When α-alumina is calculated with r2SCAN+rVV10, the volume per atom is 8.5 Å³/atom. When Al2O3 (R-3c) is measured, the volume is 8.53 Å³/atom (diffraction).